Computed values

Ti2CuAl (space group Cmmm), at 2 GPa by EAM (force field) -> cell volume per atom 15.7 A^3/atom
BiNbO₆Pb₂ (space group Pmm2), pressure: 6 GPa by rev-vdW-DF2 (remark: doubtful) -> orientationally averaged effective hole mass (harmonic average) 0.629 m_0
AgAl₄Ni₂Rh (space group P4/mmm) by PET-OMat-S (machine-learned potential) -> K_0 146 GPa
tetragonal perovskite O₃PbTi, +3% isotropic strain within the (001) plane by DFT-PBEsol -> cell volume per atom 12.7 A^3/atom [experiment: unstrained O3PbTi (P4mm): volume 12.66 Å³/atom (90 K, diffraction)]
β-N₄Sn₃ by DFT-PBE -> elastic stiffness coefficient c44 33.27 GPa, Poisson's ratio (Hill) 0.353, calculated Vickers hardness (empirical relation) 5.244 GPa, longitudinal sound velocity v_l (polycrystalline) 5.186 km s⁻¹, polycrystalline transverse sound velocity 2.469 km s⁻¹, Debye characteristic temperature from elastic data 320.6 K [experiment: N4Sn3 (Fd-3m): Vickers hardness 11 GPa (load 1 N)]
O₉Pb₂SnTi₃ (space group P3̄m1) by SevenNet-0 (machine-learned potential) -> enthalpy of formation -2.29 eV atom⁻¹
Hf₄MnZr₃ (space group Pmm2), [001]–[010] shear strain: +1.12% by DFT (LDA) -> magnetization M 0.42 μ_B/atom
MoSe₄W, atomically thin sheet, -0.75% in-plane uniaxial strain perpendicular to the shortest lattice vector by Stillinger-Weber (force field) (remark: without LO-TO splitting) -> highest-frequency Γ mode without LO–TO splitting 392 cm-1
SSe₃VZr (space group P3m1) by PBE+D3(BJ) -> enthalpy of formation -1.06 eV atom⁻¹
WC-type MoN (space group P6̄m2), under uniaxial strain of +1% in the [11̄00] direction by DFT-r2SCAN -> minimum optical phonon frequency ω_min at the Γ point (imaginary modes negative) 485.6 cm-1
AlGaO₃ (space group Cm), under uniaxial strain of -1.5% in the [001] direction by DFT-PBEsol -> cell volume per atom 9.9 A^3/atom
NaCsTe (space group P4/nmm) by PBE+SOC -> enthalpy of formation -0.73 eV atom⁻¹
TaVN2 (space group P-6) by r2SCAN+rVV10 -> DOS near E_F (about ±0.4 eV) 0.225 states/eV per atom
HfZr3O8 (space group Amm2), +3.6% shear strain between [001] and [010] by DFT-PBEsol (remark: doubtful) -> orientationally averaged effective hole mass (harmonic average) 1.732 m_0
LaO₆PrV₂ (space group P4/mmm) by DFT-PBE (remark: doubtful) -> magnetization M 0.43 μ_B/atom
GeSb (space group Fm3̄m), +1% isotropic strain within the (001) plane by DFT-r2SCAN -> cell volume per atom 24.5 A^3/atom
CoO₆Sr₂W (space group Fm3̄m) by DFT-PBE -> DOS near E_F (about ±0.2 eV) 0.436 states/eV per atom, spin polarisation near the Fermi level -97.90 %, maximum local spin moment 2.621 μB [experiment: CoO6Sr2W (P21/c): ordered moment 2.35 μB (powder, for Co, 4 K, neutron diffraction)]
NaInCu2O4 (space group Amm2) by PBE+D3 -> cell volume per atom 12.1 A^3/atom
In3GaTe2Se2 (space group C2) by MS2 (remark: doubtful: it includes the strain energy of another functional's geometry) -> enthalpy of formation -0.34 eV atom⁻¹
MgNiZn (space group Imma) by DFT-PBEsol -> cell volume per atom 14.1 A^3/atom
GdN (space group Fm3̄m), -0.5% isotropic strain within the (110) plane by DFT-PBE -> maximum local spin moment 6.804 μB, strain energy E_s 0.876 meV atom⁻¹, average of the two in-plane principal stresses (tension taken as positive) -1.616 GPa [experiment: GdN (Fm-3m): ordered moment 7 μB (film, 79.4 nm, for Gd, SQUID saturation magnetisation)]
GeSe₄Sn (space group P3̄m1) by DFT (LDA) (remark: doubtful: it includes the strain energy of another functional's geometry) -> enthalpy of formation -0.21 eV atom⁻¹
CdZnTe2 (space group R3m) by DFT-PBE -> computed band gap 1.12 eV
Ni₃Sn₄ (space group C2/m), under biaxial strain of -3% in the (100) plane, other dimensions fixed by DFT (LDA) -> DOS near E_F (about ±0.2 eV) 0.351 states/eV per atom, strain energy E_s 31.46 meV atom⁻¹, average of the two in-plane principal stresses (tension taken as positive) -10.70 GPa
Mo₂SSe₂Te (space group Pm), ε = -3% along [010], all other strain components zero by r2SCAN+D3(BJ) -> computed min. direct gap 1.058 eV
AuBiF₄ (space group Cmmm) by PBE+D3(BJ) -> enthalpy of formation -1.53 eV atom⁻¹
O₄VW (space group Cmmm) by vdW-DF2 -> computed band gap 0.00 eV
O₂Sn (space group P3₁21) by GW (G0W0@PBE) -> computed min. direct gap 3.215 eV [experiment: O2Sn (P42/mnm): band gap 3.5 eV (n-type electrode)]
CuHf₂LaO₆ (space group P4/mmm), cell parameters taken from LaCuTi₂O₆ by DFT-PBEsol (remark: doubtful) -> orientationally averaged effective hole mass (harmonic average) 2.620 m_0
Al₂C₃Ti₅ (space group R3̄m), under uniaxial strain of +2% in the [11̄00] direction by DFT-PBEsol -> unit-cell parameter a 3.090 Å, lattice constant c 48.00 Å, volumetric mass density 4.182 g/cm3, average nearest-neighbor distance 2.245 Å, minimum first-shell distance around C 2.060 Å, longest C–neighbour distance in the first coordination sphere 2.203 Å [experiment: unstrained Al2C3Ti5 (R-3m): a = 3.064, c = 48.23 Å (powder, X-ray diffraction)]
CTi (space group P3m1) by DFT-PBE (remark: without LO-TO splitting) -> highest-frequency Γ mode without LO–TO splitting 1002 cm-1
NbO₄Y (space group P2₁) by GW (G0W0@PBE) -> computed min. direct gap 4.371 eV [experiment: NbO4Y (C2/c): band gap 4.1 eV (powder, absorption edge and luminescence excitation)]